At the DFT (PBEsol) level, rhombohedral Sc₂Nb₂CN₃ (space group R3̄m) (-3% biaxial strain in the (0001) plane) shows an atomic volume of 10.6 Å3/atom. At the PW91 level, a 2D slab of PtSeTe (remark: doubtful) shows a VBM depth below vacuum of 5.63 eV. At the DFT (PBE) level, tetragonal HfSiSe (hafnium silicon selenide) (space group P4/nmm) (remark: doubtful) shows a Voigt–Reuss–Hill shear modulus of 62.81 GPa, a Hill-averaged Young's modulus of 158.2 GPa, a single-crystal elastic constant C11 of 180.9 GPa, a single-crystal elastic constant C12 of 110.4 GPa, a single-crystal elastic constant C13 of 79.60 GPa and a single-crystal elastic constant C33 of 121.1 GPa. According to PBE+D3(BJ), 2H-tungsten diselenide (-3.6% uniaxial strain along [0001], other dimensions held) (remark: without LO-TO splitting) has a maximum zone-center phonon frequency (no LO-TO splitting) of 310 cm-1. In experiments on unstrained WSe2 (P63/mmc), the highest zone-centre phonon is 310 cm⁻¹ (resonant Raman scattering). According to DFT (PBE), L12 Fe3Pt (space group Pm-3m) (+2% biaxial strain in the (001) plane, other dimensions held) has a lowest Γ-point phonon frequency excluding acoustic modes (imaginary reported as negative) of 111.9 cm-1. According to DFT (PBEsol), a 2D slab of CuO (cupric oxide) has a workfunction of 5.00 eV. At the r2SCAN+D3(BJ)-ATM level, hexagonal TaMoS₄ (space group P6̄m2) (+1% biaxial strain in the (0001) plane) (remark: without LO-TO splitting) shows a maximum zone-center phonon frequency (no LO-TO splitting) of 448 cm-1. At the WC level, trigonal Pb₂Mo₃C₃Sn₂ (space group P3m1) (remark: doubtful: it includes the strain energy of another functional's geometry) shows an enthalpy of formation of 0.46 eV atom⁻¹. At the GFN1-xTB (tight binding) level, hexagonal Nb₂SSe₃ (space group P6̄m2) (+1% biaxial strain in the (0001) plane) shows a density of states within about 0.4 eV of the Fermi energy of 1.060 states/eV per atom, an energy difference ΔE with respect to the unstrained lattice of 1.515 meV atom⁻¹ and a mean in-plane normal stress in the tension-positive convention of 0.975 GPa. At the SevenNet-l3i5+D3(BJ) (machine-learned potential) level, La2Ti2O7 (space group Cmc21) (-1.5% biaxial strain in the (010) plane, other dimensions held) (remark: without LO-TO splitting) shows a maximum zone-center phonon frequency (no LO-TO splitting) of 798 cm-1. According to r2SCAN meta-GGA, cubic SrBaRu₂O₆ (space group Fm3̄m) (at 2 GPa) has a density of states within about 0.2 eV of the Fermi energy of 0.265 states/eV per atom, a DOS spin polarization near E_F of -56.58 % and a maximum local spin moment of 1.628 μB. According to DFT (PBE), hexagonal LiAlO₂ (lithium aluminate) (space group P6₃/mmc) has an enthalpy of formation of -2.50 eV atom⁻¹. Experiment gives LiAlO2 (P41212) a formation enthalpy of -1190 kJ/mol (298 K, Kubaschewski's thermochemical tables). According to PET-OMAD-S (machine-learned potential), A15 V₃Ge (space group Pm3̄n) has an atomic volume of 13.0 Å3/atom. In experiments on it, the volume is 13.65 Å³/atom (diffraction). At the PET-OMat-S (machine-learned potential) level, monoclinic La₂LuAlO₆ (space group C2/m) (-3.6% uniaxial strain along [010]) shows an atomic volume of 12.7 Å3/atom. At the HSE06@PBE level, trigonal InGaAlP₃ (space group P3m1) shows a calculated minimum direct band gap of 1.945 eV. According to r2SCAN meta-GGA, AgZr2 (space group I4/mmm) has a lowest Γ-point phonon frequency excluding acoustic modes (imaginary reported as negative) of 115.9 cm-1.